Calculated properties

We ran MEAM (force field) on CoPt8 (space group I4/mmm) (+1.5% biaxial strain in the (001) plane, other dimensions held) and found that its energy relative to the unstrained cell is 11.35 meV/atom and its mean in-plane stress, positive in tension is 7.880 GPa.
We ran DD-r2SCANH on HgI3 (space group C2) and found that its computed smallest direct gap is 2.998 eV.
We ran GLLB-SC on HfZrS3Se (space group Pm) (+2% uniaxial strain along [001], other dimensions held) and found that its computed band gap is 1.8 eV.
We ran DFT-PBEsol on Mg7In (space group Fm-3m, cubic) and found that its Poisson's ratio (Hill average) is 0.261, its longitudinal speed of sound in a polycrystal is 5.106 km/s, its transverse speed of sound in a polycrystal is 2.905 km/s and its elastic Debye temperature is 340.5 K.
We ran HISS on YTi2Al6 (space group P6/mmm, hexagonal) (keeping the YSc2Al6 lattice) and found that its density of states within about 0.2 eV of the Fermi level is 0.384 states/eV per atom.
We ran MS1 on Ga2Al2PSb3 (space group Fmm2, orthorhombic) and found that its hole mass (harmonic mean over directions) is 0.169 m_e.
When Zr3Ru (space group Immm, orthorhombic) is calculated with SCAN+rVV10, the volume is 20 Å³/atom.
We ran Stillinger-Weber (force field) on Cd4Hg2S3Te2Se (space group Cm, monoclinic) and found that its volume is 28 Å³/atom.
When CaRhSn (space group P4/nmm, tetragonal) is calculated with DFT-HSE06, the energy of formation is -0.8 eV/atom.
When PbGe3 (space group I-42d) is calculated with DFT-r2SCAN, the lattice constant a is 6.020 Å, the lattice constant c is 11.91 Å, the density is 6.543 g/cm³, the mean distance to the nearest neighbour is 2.541 Å and the mean distance from Pb to its 4 nearest neighbours is 2.726 Å.
When Ge7S5SeTe (space group R3m, rhombohedral) is calculated with DFT-r2SCAN (remark: doubtful: it relaxed to a cell whose proportions differ from the given one's by over 8%), the elastic Debye temperature is 245.2 K.
We ran DFT-r2SCAN on Fe2CoSi (space group I-4m2, tetragonal) and found that its net moment is 1.3 μB/atom. When Fe2CoSi (F-43m) is measured, the saturation moment per atom is 1.22 μB (polycrystal, 5 K, SQUID magnetometry at 5 T).
We ran rev-vdW-DF2 on BSe (space group R-3m, rhombohedral) (ε_biax = -0.8% in the (0001) plane) (remark: doubtful: the cell may not be fully relaxed) and found that its lattice thermal conductivity along the c axis at 300 K is 3.010 W/(m K).
We ran DFT-r2SCAN on Mg3Y2Sc (space group P4/mmm, tetragonal) and found that its density of states within about 0.2 eV of the Fermi level is 1.160 states/eV per atom, its Drude plasma energy (mean over directions) is 3.864 eV, its Drude plasma energy (in the basal plane) is 3.947 eV, its Drude plasma energy (along c) is 3.692 eV, its resistivity times mean free path, ρλ (mean over directions) is 12.88 10⁻¹⁶ Ω m² and its resistivity times mean free path, ρλ (in the basal plane) is 12.08 10⁻¹⁶ Ω m².
We ran DFT-r2SCAN on LaInS2 (space group P63/mmc) (remark: without LO-TO splitting) and found that its top optical phonon is 264 cm-1.
We ran DFT-HSE06 on Rb2SO2F4 (space group I4/mmm, tetragonal) and found that its volume is 17 Å³/atom.